PBEsol+D3 predicts that As7BIn6 in R3m, No. 160 has a calculated band gap of 0.0 eV.
MACE-MPA-0 (machine-learned potential) predicts that ordered Ag2Sb0.25As0.75 in Amm2, No. 38 (remark: without LO-TO splitting) has a highest zone-center phonon frequency of 146 cm⁻¹.
DFT-LDA predicts that Br2I2InLi in P2/m, No. 10 (+2% (100) biaxial strain) has a calculated smallest direct gap of 1.564 eV.
PET-OMat-S (machine-learned potential) gives AgCu2Sn in F-43m, No. 216 an elastic constant C11 of 81.90 GPa, an elastic constant C12 of 100.6 GPa and an elastic constant C44 of 22.17 GPa.
r2SCAN+rVV10 gives Ge2NbTi in Amm2, No. 38 (remark: doubtful: it includes the strain energy of another functional's geometry) a formation energy of -0.3 eV per atom.
DFT-LDA predicts that AgCu2Ga in P4/mmm, No. 123 has a density of states within about 0.2 eV of the Fermi level of 0.267 states/eV per atom and a mean Fermi velocity of 10.55 10⁵ m/s.
GGA-PBEsol gives Al3O6Sc in R3, No. 146 a volume of 9 Å³ per atom.
GGA-PBE gives B2CoNi3 in Fmm2, No. 42 (+0.75% (001) biaxial strain) a lattice constant a of 4.267 Å, a lattice constant b of 7.090 Å, a lattice constant c of 7.004 Å, a density of 8.044 g/cm³, a mean distance to the nearest neighbour of 2.129 Å and a shortest distance from B to its first shell of neighbours of 2.121 Å.
GGA-PBE gives Ba2HfO6Pb in P4/mmm, No. 123 (under uniaxial strain of +3% in the [100] direction) a volume of 16 Å³ per atom.
DFT-LDA gives a freestanding sheet of NbSe2 a density of states within about 0.2 eV of the Fermi level of 0.878 states/eV per atom.
LDA+SOC predicts that CdI2-type Te2Ti has a density of states within about 0.2 eV of the Fermi level of 0.514 states/eV per atom and a mean Fermi velocity of 4.208 10⁵ m/s.
SevenNet-0 (machine-learned potential) gives Ge2NiPt7Si6 in Pm, No. 6 a volume of 15 Å³ per atom.
rev-vdW-DF2 predicts that WReTe4 in P-6m2 (at 1.5 GPa) has a volume of 25 Å³ per atom.
GGA-PBE predicts that Br2InK in P-3m1, No. 164 has a volume of 38 Å³ per atom.
GGA-PBEsol predicts that Fe3Pd4Pt in I4/mmm, No. 139 (constrained to the Fe3Co4Pt lattice) has a net magnetic moment of 1.1 μB per atom.
rev-vdW-DF2 predicts that clinopyroxene GeMgO3 (pressure: 1.5 GPa) has a mean electron effective mass of 0.35 electron masses.
As measured, CdCu2Se4Sn (I-42m) has a volume of 24.26 Å³/atom (diffraction). CHGNet 0.3.0 (machine-learned potential) predicts that stannite CdCu2Se4Sn in I-42m, No. 121 has a volume of 25 Å³ per atom.
LAK gives Mo3NiTi2 in P3m1, No. 156 a volume of 16 Å³ per atom.
GGA-PBE gives a freestanding sheet of ordered ZnCl0.5Br1.5 an ionization potential of 7.1 eV.
In experiments on unstrained Ge2SSe (alloy, Pnma), the band gap is 1.28 eV (optical absorption). rev-vdW-DF2 predicts that Ge2SSe in Pmn21 (+3% biaxial strain in the (010) plane, other dimensions held) has a calculated band gap of 1.2 eV.
GGA-PBE predicts that GeN2OSi in Cm, No. 8 has a lattice constant a of 10.27 Å, a lattice constant b of 3.006 Å, a lattice constant c of 4.822 Å, a density of 3.637 g/cm³, a mean distance to the nearest neighbour of 1.712 Å and a β of the conventional cell of 117.4 °.
GGA-PBEsol predicts that Co6Ge5SiTi in P6mm, No. 183 (under uniaxial strain of +1.5% in the [0001] direction) has a net magnetic moment of 0.0 μB per atom.
Experiment gives OZn (F-43m) a band gap of 3.27 eV (zinc blende). PBE+D3(BJ) gives OZn in F-43m, No. 216 a calculated smallest direct gap of 0.647 eV.
r²SCAN gives a freestanding sheet of PbSe (uniaxial strain of -0.5% in the sheet plane, transverse to the shortest primitive vector) (remark: without LO-TO splitting) a highest zone-center phonon frequency of 178 cm⁻¹.